Calculated properties

Q: What does GGA-PBEsol give for 15R-carborundum (R3m)?
A: The volume is 10.4 Å³ per atom.
Measurements on SiC (P3m1) find a volume of 10.33 Å³/atom (diffraction).

Task: estimate the PET-OMAD-S (machine-learned potential) result for CdSiN2 (P3m1) (on the lattice of ZnSiN2).
Answer: lowest optical phonon at the zone centre (negative if imaginary) 99.58 cm⁻¹

Q: What does GGA-PBE give for Ga₄PSb₃ (P4̄3m) (remark: doubtful)?
A: The density of states within about 0.2 eV of the Fermi level is 0.023 states/eV per atom.

Q: What does GGA-PBE give for HfO2 (Fm-3m) (on the lattice of CeO2)?
A: The theoretical smallest direct gap is 3.340 eV.
In the lab, unstrained HfO2 (monoclinic, P21/c) shows a smallest direct gap of 5.61 eV (powder, 300 K, diffuse reflectance).

Q: What does SCAN give for AuInSe2 (P3m1) (remark: doubtful: it includes the strain energy of another functional's geometry)?
A: The formation energy is -0.29 eV per atom.

Task: estimate the r2SCAN meta-GGA result for CrNbO4 (I-4m2).
Answer: largest spin moment on one atom 2.851 μB

Task: estimate the GGA-PBEsol result for AlCu₂GaO₄ (P312) (remark: doubtful).
Answer: hole mass (harmonic mean over directions) 3.930 m_e

Task: estimate the DFT-LDA result for GeHf₂O₈Zr (Cm).
Answer: volume 10.3 Å³ per atom